First-principles data

Calculations on SnSeTe (space group C2) with evGW0@PBEsol yield a computed bandgap energy of 0.75 eV.
With vdW-DF2, we obtain for the (11-20) surface plane of rhombohedral Au2PtSc4Zn (space group R-3m, No. 166) (11.7-Å-thick slab) a computed bandgap energy of 0.00 eV.
With HSE12, we obtain for the (10-10) surface plane of hexagonal Fe2Mg (space group P6_3/mmc, No. 194) (8.3-Å-thick slab) a computed bandgap energy of 0.00 eV.
With HISS, we obtain for the (11-20) surface plane of rhombohedral CsS2Sc (space group R3m, No. 160) (13.4-Å-thick slab) a computed bandgap energy of 3.32 eV.
Calculations on the (001) surface of Ti2Ga (space group Cmcm) (4.5 Å film) with HSE06 yield a computed bandgap energy of 0.00 eV.
Calculations on the (010) surface of Al2BAs3 (space group Imm2) (11.4 Å film) with r2SCAN yield a computed bandgap energy of 0.85 eV.
Calculations on the (100) surface plane of orthorhombic As2GaIn4P3 (space group Imm2, No. 44) (6.2-Å-thick slab) with HSEsol yield a computed bandgap energy of 1.13 eV.
Calculations on monoclinic Cd5Hg2S4Se6Zn3 (space group Cm, No. 8) with mBEEF yield a computed bandgap energy of 0.90 eV.
Calculations on the (100) surface plane of orthorhombic GeHfO8Sn2 (space group Cmmm, No. 65) (9.9-Å-thick slab) with r2SCAN yield a computed bandgap energy of 1.68 eV.
Calculations on the (010) surface plane of monoclinic Ni7Zn3 (space group C2/m, No. 12) (7.2-Å-thick slab) with HISS yield a computed bandgap energy of 0.00 eV.
With HSE06, we obtain for a (11-20) thin film of Ca2CuMg2 (ca. 8 Å thick, in the ordered crystal's own setting, outermost Ca sites occupied by Sr) a computed bandgap energy of 0.00 eV.
Calculations on a (100) film of Ni2AuZn (about 8 Å thick (on the ordered crystal's own axes), with Cu for the outermost Au) with HSE12s yield a computed bandgap energy of 0.00 eV.
Calculations on cubic perovskite BaMoO3 with LAK yield a computed bandgap energy of 0.00 eV.
Calculations on Ti4Zn (space group Fmmm) with LDA yield a computed bandgap energy of 0.00 eV.
With LDA, we obtain for Sr2RuH6 (space group Fm-3m) a computed bandgap energy of 2.06 eV.
Calculations on hexagonal Al3Mg3RhSi2 (space group P-62m, No. 189) with HSE06 yield a computed bandgap energy of 0.00 eV.
With HSEsol, we obtain for a (110) thin film of AgTi4Zn (~8 Å thick, outermost Ag replaced by Li) a computed bandgap energy of 0.00 eV.
With optB86b-vdW, we obtain for monoclinic O2Pb (space group C2/m, No. 12) a computed bandgap energy of 0.00 eV. As measured, O2Pb (β, P42/mnm) has an optical gap of 1.7 eV.
Calculations on the (101) surface plane of tetragonal Mo4PtTa5 (space group P4/mmm, No. 123) (9.5-Å-thick slab) with HSE06 yield a computed bandgap energy of 0.00 eV.
Calculations on orthorhombic Ag2Ga2SeTe3 (space group Fmm2, No. 42) with AM05 yield a computed bandgap energy of 0.00 eV.
Calculations on a (11-20) film of RuCu (about 8 Å thick, with Co for the outermost Ru) with r2SCAN yield a computed bandgap energy of 0.00 eV.
Calculations on the (11-20) surface of RbLi2YCl6 (space group R-3) (6.5 Å film) with r2SCAN+rVV10 yield a computed bandgap energy of 5.11 eV.
Calculations on cubic O3RuSr (space group Pm-3m, No. 221) with r2SCAN-L yield a computed bandgap energy of 0.00 eV. Experimentally, O3RuSr (Pnma) has a band gap of 0 eV (a metal, no gap).
With MS1, we obtain for monoclinic BaCrCuTe3 (space group P2_1/m, No. 11) a computed bandgap energy of 0.17 eV.